DFT results

PBE predicts that Au2In3Al [Cmmm] (remark: doubtful: it includes the strain energy of another functional's geometry) has a formation energy of -0.2 eV per atom.
r2SCAN+D3(BJ) gives TiSSe [P3m1, no. 156] (on the lattice of HfSSe) a hole mass (harmonic mean over directions) of 0.218 m_e, a shear modulus (Hill average) of 18.04 GPa, a Young's modulus (Hill average) of 39.74 GPa, an elastic constant C11 of 90.92 GPa and an elastic constant C12 of 10.54 GPa.
PBE gives wurtzite CdO [P63mc] (remark: doubtful) an elastic constant C44 of 18.21 GPa, a Poisson's ratio (Hill average) of 0.407, a longitudinal speed of sound in a polycrystal of 4.303 km/s, a transverse speed of sound in a polycrystal of 1.703 km/s and an elastic Debye temperature of 222.6 K. Experiment gives CdO (cubic, Fm-3m) a Debye temperature of 415 K.
GFN1-xTB (tight binding) gives SnSi5Ge6 [P3m1] a shear modulus (Hill average) of 33.57 GPa, a Young's modulus (Hill average) of 87.17 GPa, an elastic constant C11 of 120.0 GPa, an elastic constant C12 of 49.67 GPa, an elastic constant C13 of 43.71 GPa and an elastic constant C33 of 134.9 GPa.
r2SCAN gives NbW3C2N2 [Pmm2, no. 25] (-2% biaxial strain in the (001) plane) a lattice constant a of 2.869 Å, a lattice constant b of 5.573 Å, a lattice constant c of 5.111 Å, a density of 14.15 g/cm³, a mean distance to the nearest neighbour of 2.163 Å and a shortest distance from C to its first shell of neighbours of 2.141 Å.
EAM (force field) gives Co3Ni4Cu3 [P3m1] (-3% biaxial strain in the (0001) plane, other dimensions held) an energy relative to the unstrained cell of 27.78 meV/atom and a mean in-plane stress, positive in tension of -14.38 GPa.
PET-OMat-S (machine-learned potential) predicts that lanthanum aluminum tantalum sulfide (LaAlTa2S8) [Cm, no. 8] has a volume of 24 Å³ per atom.
PBE gives a 2D slab of Ti2SSe3 a hole mass (harmonic mean over directions) of 0.399 m_e.
PBEsol gives magnesium cadmium zinc oxide (Mg4CdZnO6) [P2/m, no. 10] (at 8 GPa) a longest distance from Zn to its first shell of neighbours of 2.191 Å and a change in volume of -4.443 %.
PW91 gives cubic BaZrO3 (at 6 GPa) a calculated band gap of 3.1 eV. Measurements on BaZrO3 (perovskite, Pm-3m) at ambient pressure find a band gap of 5.0 eV (powder, optical spectroscopy).
PBE predicts that strontium magnesium niobium oxide (Sr3MgNb2O9) [P-3m1, no. 164] has a calculated band gap of 2.8 eV.
PBE predicts that hafnium titanium oxide (HfTi3O8) [C2/m, no. 12] (+2% biaxial strain in the (100) plane) has a calculated smallest direct gap of 2.004 eV.
PBE predicts that Na2CuClBr2 [P3m1, no. 156] has a density of 3.602 g/cm³, a mean distance to the nearest neighbour of 2.777 Å, a lattice constant a of 4.061 Å, a lattice constant c of 9.838 Å and a mean distance from the Na site to its 6 nearest neighbours of 2.943 Å.
PBEsol predicts that zirconium silicide (ZrSi) [P63/mmc, no. 194] (+1.6% biaxial strain in the (0001) plane) has an energy relative to the unstrained cell of 4.226 meV/atom and a mean in-plane stress, positive in tension of 2.195 GPa.
PBEsol predicts that Pd6GeSi2 [P-62m, no. 189] (+1% biaxial strain in the (0001) plane) has a density of states within about 0.2 eV of the Fermi level of 0.204 states/eV per atom and a mean in-plane stress, positive in tension of 1.208 GPa.
PET-OMat-S+D3(BJ) (machine-learned potential) gives Sn2S3Se [P21/m, no. 11] (-2.25% biaxial strain in the (001) plane, other dimensions held) an energy relative to the unstrained cell of 11.99 meV/atom and a mean in-plane stress, positive in tension of -3.823 GPa.
PBE gives holmium iron boride (HoFe3B3) [P63/mmc, no. 194] a formation energy of -0.1 eV per atom.
PBE+U predicts that potassium cobalt fluoride (K2Co2F7) [C2, no. 5] has a magnetic moment of 0.3 μB per atom.
PBEsol gives scandium tantalum oxide (ScTaO4) [Cmmm, no. 65] (-3% biaxial strain in the (100) plane, other dimensions held) (remark: without LO-TO splitting) a highest zone-center phonon of 869 cm⁻¹.
PET-OMat-S (machine-learned potential) gives HgB2CGe [Pmn21] a bulk modulus of 84 GPa.
LDA predicts that TaTiC2 [P4/mmm] (+1.6% uniaxial strain along [100]) has a density of states within about 0.2 eV of the Fermi level of 0.300 states/eV per atom and a mean Fermi velocity of 6.873 10⁵ m/s.
PBE+U predicts that potassium lithium manganese oxide (KLiMn3O7) [Fmmm, no. 69] has a formation energy of -2.0 eV per atom.
SevenNet-l3i5 (machine-learned potential) predicts that manganese oxide (MnO2) [P42nm, no. 102] (-1% biaxial strain in the (001) plane) has an energy relative to the unstrained cell of 1.634 meV/atom and a mean in-plane stress, positive in tension of -2.779 GPa.
PBE predicts that Ga2NP [P3m1, no. 156] has a lowest optical phonon at the zone centre (negative if imaginary) of 91.37 cm⁻¹.